{"formula": "Zn4HfSn3O12", "sg": "P-1", "xc": "r²SCAN", "remark": "doubtful: the cell and its end members may not have kept one structure", "ΔH_mix relative to ZnHfO3 (Pnma) and ZnSnO3 (Pnma) [meV per atom]": 0.061}
{"formula": "tetragonal NiAl4Sn", "sg": "#123", "xc": "HSE06", "lowest zone-centre optic mode frequency (negative when imaginary) [cm-1]": 108.0}
{"formula": "Na2TaBiO6", "sg": "R3", "xc": "HSE06", "calculated minimum direct energy gap [eV]": 3.209}
{"formula": "trigonal BaMgCu2P2", "sg": "#164", "case": "+1% (11-20) biaxial strain", "xc": "r²SCAN", "lattice constant a [angstrom]": 4.091, "c [angstrom]": 7.929, "density ρ [g cm⁻³]": 5.107, "average nearest-neighbor distance [angstrom]": 2.576, "minimum first-shell distance around Cu [angstrom]": 2.360, "largest Cu–ligand distance in the first coordination shell [angstrom]": 2.378}
{"formula": "hexagonal Ti3C2Ge", "sg": "#194", "xc": "r²SCAN", "near-Fermi-level density of states (DOS, window half-width ≈ 0.4 eV) [states/eV per atom]": 0.308}
{"formula": "triclinic InFeF6", "sg": "#2", "case": "under uniaxial strain of -0.5% in the [11-20] direction", "xc": "SevenNet-l3i5 (machine-learned potential)", "highest Γ-point phonon frequency of the simulation cell [cm-1]": 610.4, "E_strained − E_unstrained [meV per atom]": 0.032, "σ_uniaxial (tensile > 0) [GPa]": -0.136}
{"formula": "tetragonal InGa2Al3P6", "sg": "#115", "case": "P = 1 GPa", "xc": "r²SCAN", "remark": "doubtful: differences from other cells or methods may come from unequal k-meshes, smearings or other settings", "lowest zone-centre optic mode frequency (negative when imaginary) [cm-1]": 66.76}
{"formula": "MnPt", "sg": "P4/mmm", "xc": "rMS-RPBEl", "near-Fermi-level density of states (DOS, window half-width ≈ 0.4 eV) [states/eV per atom]": 0.418, "maximum local spin moment [μ_B]": 3.876, "measured": "ordered moment = 4.3 μB (tetragonal, for Mn, 290 K)"}
{"formula": "trigonal Sr3NbSn2O9", "sg": "#164", "xc": "MACE-MPA-0 (machine-learned potential)", "volume per atom [Å^3/atom]": 14}
{"formula": "Sn3GeS8", "sg": "P1", "xc": "HSE06", "mean interatomic distance between germanium and its 4 nearest neighbouring atoms [angstrom]": 2.222}
{"formula": "RbK2TlBr4", "sg": "P2/m", "case": "+2.4% biaxial strain in the (001) plane", "xc": "r²SCAN", "lowest zone-centre optic mode frequency (negative when imaginary) [cm-1]": 29.77, "direction-averaged optical dielectric constant": 2.808, "directionally averaged long-wavelength refractive index": 1.676}
{"formula": "monoclinic Ga4Te5S", "sg": "#8", "xc": "WC", "remark": "doubtful: it includes the strain energy of another functional's geometry", "ΔH_mix relative to Ga2S3 (I41md) and Ga2Te3 (I41md) [meV per atom]": -7.864}
{"formula": "orthorhombic Ba2CuIrGe6", "sg": "#38", "xc": "PBEsol", "bulk modulus B_0 [GPa]": 77}
{"formula": "tetragonal BaCuPF", "sg": "#129", "case": "lattice fixed to that of BaMnPF", "xc": "optPBE-vdW", "near-Fermi-level density of states (DOS, window half-width ≈ 0.2 eV) [states/eV per atom]": 0.522}
{"formula": "InMg5", "sg": "P4/mmm", "xc": "PBEsol", "ΔH_f [eV atom⁻¹]": 0.0}
{"formula": "LuBiO3", "sg": "R-3", "case": "at 8 GPa", "xc": "PBEsol", "remark": "without LO-TO splitting", "top zone-centre optical mode [cm-1]": 582}
{"formula": "AgAlGeO4", "sg": "I-4", "xc": "MACE-MPA-0 (machine-learned potential)", "ΔH_f [eV atom⁻¹]": -1.9}
{"formula": "tetragonal LaOF", "sg": "#129", "xc": "r2SCANh", "calculated bandgap energy [eV]": 6.0}
{"formula": "chalcopyrite ZnGeAs2", "xc": "r²SCAN", "volume per atom [Å^3/atom]": 23, "measured": "volume = 22.40 Å³/atom (diffraction)"}
{"formula": "tetragonal V2Ir3In", "sg": "#123", "xc": "r2SCAN+SOC", "ΔH_f [eV atom⁻¹]": -0.4}
{"formula": "Hf3VN4", "sg": "Pmm2", "xc": "PET-OMAD-S (machine-learned potential)", "volume per atom [Å^3/atom]": 11}
{"formula": "Mo3WN4", "sg": "P-6m2", "xc": "PET-OMat-S (machine-learned potential)", "volume per atom [Å^3/atom]": 10}
{"formula": "orthorhombic HgZn2SeTe2", "sg": "#44", "xc": "PET-OMAD-S+D3(BJ) (machine-learned potential)", "volume per atom [Å^3/atom]": 27}
{"formula": "tetragonal Au2Cu2SnSb", "sg": "#107", "case": "-2% (001) biaxial strain", "xc": "r2SCAN-L", "near-Fermi-level density of states (DOS, window half-width ≈ 0.2 eV) [states/eV per atom]": 0.327}
{"formula": "tetragonal MgCdPbZnSe4", "sg": "#82", "case": "under uniaxial strain of +2% in the [110] direction", "xc": "HSE12s", "calculated bandgap energy [eV]": 1.9}
{"formula": "HfZr2SiC4", "sg": "P3m1", "xc": "r²SCAN", "volume per atom [Å^3/atom]": 15}
{"formula": "TlMgAlCl6", "sg": "P312", "xc": "r2SCAN+SOC", "calculated bandgap energy [eV]": 4.4}
{"formula": "Y2B", "sg": "R-3m", "xc": "r²SCAN", "lowest zone-centre optic mode frequency (negative when imaginary) [cm-1]": 116.6}
{"formula": "tetragonal BaYNO", "sg": "#123", "xc": "WC", "ΔH_f [eV atom⁻¹]": -1.8}
{"formula": "tetragonal HfNb2N", "sg": "#129", "case": "+3% (001) biaxial strain", "xc": "OFR2", "volume per atom [Å^3/atom]": 15}
{"formula": "tetragonal ZrTe", "sg": "#129", "xc": "r²SCAN", "calculated bandgap energy [eV]": 0.0}
{"formula": "monoclinic Sr2P2O2S3", "sg": "#12", "xc": "r²SCAN", "ΔH_f [eV atom⁻¹]": -1.6}